First-principles data

With GGA-PBEsol, we obtain for tetragonal WRu<sub>2</sub>Ni (I4/mmm) (in the unit cell of WCo<sub>2</sub>Ni) (remark: without LO-TO splitting) an ω<sub>max</sub>(Γ) of 294 cm^-1.
With evGW0@r2SCAN, we obtain for K5Li3O4 (P-43m) a theoretical band gap of 3.79 eV.
With GGA-PBEsol, we obtain for cubic Ta (Im-3m) (uniaxial [111] strain of -1.2%) an ab-plane ρ × λ of 4.106 10⁻¹⁶ Ω m², a (ρλ)_c of 4.151 10⁻¹⁶ Ω m², an E<sub>strain</sub> of 1.250 meV per atom and a uniaxial stress (tension positive) of -2.020 GPa.
Experiment gives unstrained Fe3Ga (Pm-3m) a volume of 12.45 Å³/atom (diffraction). Calculations on orthorhombic Fe<sub>3</sub>Ga (Immm) (uniaxial [010] strain of +1%) with PET-OMat-S (machine-learned potential) yield a volume of 12.2 Å³ per atom.
Calculations on tetragonal SrIrRhB<sub>2</sub> (I-4m2) with MACE-MPA-0 (machine-learned potential) yield a Hill-averaged shear modulus G<sub>H</sub> of 47.52 GPa, a VRH-averaged elastic modulus E of 122.4 GPa, a c<sub>11</sub> of 236.1 GPa, a c<sub>12</sub> of 60.96 GPa, a c<sub>13</sub> of 42.61 GPa and a c<sub>33</sub> of 135.3 GPa.
With r²SCAN, we obtain for orthorhombic NiAgCu<sub>3</sub> (Imm2) (biaxial ε<sub>∥</sub> = +3%, (001) plane) a distance from Ag to its farthest first-shell neighbor of 2.785 Å.
With AM05, we obtain for tetragonal Ru<sub>2</sub>CuAl (P4/mmm) (remark: without LO-TO splitting) an ω<sub>max</sub>(Γ) of 358 cm^-1.
Calculations on orthorhombic CoBiTe (Pmn2<sub>1</sub>) with GGA-PBEsol yield a Debye temperature derived from elastic moduli of 281.2 K.
With HSE, we obtain for monoclinic Cs<sub>5</sub>RbAu<sub>2</sub>Br<sub>4</sub> (C2) (remark: doubtful: it includes the strain energy of another functional's geometry) an energy relative to the composition-weighted average of Rb<sub>3</sub>AuBr<sub>2</sub> and Cs<sub>3</sub>AuBr<sub>2</sub> in their Immm forms of 2.022 meV per atom.
Calculations on monoclinic SrW<sub>2</sub>O<sub>6</sub> (C2/m) (biaxial ε<sub>∥</sub> = -1%, (001) plane) with r²SCAN yield a lowest Γ-point phonon frequency excluding acoustic modes (imaginary reported as negative) of 109.3 cm^-1.
With HSE, we obtain for LiLa2NbO6 (P21/c) a theoretical band gap of 5.16 eV.
With SOGGA, we obtain for Lu2NiZn (Fm-3m) a density of states N(E) averaged over approximately E<sub>F</sub> ± 0.2 eV of 0.514 states/eV per atom, an average v<sub>F</sub> of 5.160 10⁵ m/s, a Hill-averaged shear modulus G<sub>H</sub> of 43.33 GPa, a VRH-averaged elastic modulus E of 112.1 GPa, a c<sub>11</sub> of 141.2 GPa and a c<sub>12</sub> of 65.09 GPa.